Simulation summary

compound & space group & system & method & volume per atom [Å3/atom] & observed \\
\hline
WMoO6 & P4cc & at 2.5 GPa & SevenNet-0 (machine-learned potential) & 13.7 & - \\
Co & Fm-3m & - & DFT-LDA & 10.1 & volume = 11.13 Å³/atom (291 K, diffraction) \\